Computed values

When Cs<sub>2</sub>TiSe<sub>3</sub> [Cmcm, no. 63] (+1% isotropic strain within the (010) plane) is calculated with GGA-PBEsol, the atomic volume is 34 Å3/atom.

We ran GFN1-xTB (tight binding) on SnGeSi<sub>4</sub> [Imm2, no. 44] and found that its atomic volume is 24 Å3/atom.

When PbTiF<sub>6</sub> [Fm-3m, no. 225] (uniaxial strain ε = -1.5% along [001]) is calculated with r²SCAN, the atomic volume is 20 Å3/atom.

In experiments on SbSBr (Pnma), the volume is 26.01 Å³/atom (diffraction). When SbSBr [P3m1, no. 156] is calculated with rev-vdW-DF2, the atomic volume is 28 Å3/atom.

When Mg2SeTe [P3m1] is calculated with GGA-PBEsol, the atomic volume is 30 Å3/atom.

We ran HSE on B20 RuGe (+1.5% isotropic strain within the (111) plane) and found that its atomic volume is 14 Å3/atom.

We ran HSE06+D3 on Pb<sub>2</sub>CdI<sub>6</sub> [P-31m, no. 162] and found that its atomic volume is 42 Å3/atom.

When thortveitite-type Sc<sub>2</sub>Ge<sub>2</sub>O<sub>7</sub> is calculated with r²SCAN, the atomic volume is 13 Å3/atom.

Experiment gives HgTe (F-43m) at ambient pressure a volume of 33.70 Å³/atom (diffraction). We ran SCAN on zinc blende HgTe (under 2 GPa) and found that its atomic volume is 33 Å3/atom.

We ran LDA on GaAl3N3P [Cm] (-1.5% biaxial strain in the (010) plane) and found that its atomic volume is 12 Å3/atom.

We ran GFN1-xTB (tight binding) on GaAl6P4As3 [R3m] (-1% biaxial strain in the (11-20) plane) and found that its atomic volume is 21 Å3/atom.

We ran GGA-PBEsol on LiAsF<sub>6</sub> [Fm-3m, no. 225] and found that its atomic volume is 14 Å3/atom.

We ran HSE on Cd<sub>5</sub>OTe<sub>4</sub> [I-4m2, no. 119] and found that its atomic volume is 30 Å3/atom.

When NbAl<sub>5</sub> [R-3c, no. 167] is calculated with GGA-PBEsol, the atomic volume is 16 Å3/atom.

We ran GGA-PBEsol on Ca<sub>4</sub>BaTe<sub>5</sub> [I4/mmm, no. 139] and found that its atomic volume is 34 Å3/atom.

When CuNb2Sb3 [P-4m2] is calculated with HSE, the atomic volume is 20 Å3/atom.

When Y<sub>2</sub>ScRh<sub>3</sub>Ni<sub>3</sub>In<sub>3</sub> [Imm2, no. 44] (+0.5% isotropic strain within the (010) plane) is calculated with HSE, the atomic volume is 17 Å3/atom.

When chalcopyrite ZnSiN<sub>2</sub> is calculated with PET-OMAD-S (machine-learned potential), the atomic volume is 10 Å3/atom.

When YCo<sub>4</sub>Ga [F-43m, no. 216] is calculated with GGA-PBEsol, the atomic volume is 13 Å3/atom.

When In4P3Bi [Amm2] is calculated with GGA-PBEsol, the atomic volume is 28 Å3/atom.

We ran r2SCAN+D3(BJ) on CuBC<sub>4</sub>N<sub>4</sub> [P-43m, no. 215] (-2.4% isotropic strain within the (111) plane) and found that its atomic volume is 15 Å3/atom.

We ran GGA-PBEsol on ZrGe [P21/m] and found that its atomic volume is 18 Å3/atom.

We ran GGA-PBEsol on AgGa<sub>3</sub> [P4/mmm, no. 123] and found that its atomic volume is 17 Å3/atom.

When Cd<sub>2</sub>ZnSeTe<sub>2</sub> [Cmc2<sub>1</sub>, no. 36] is calculated with Stillinger-Weber (force field), the atomic volume is 30 Å3/atom.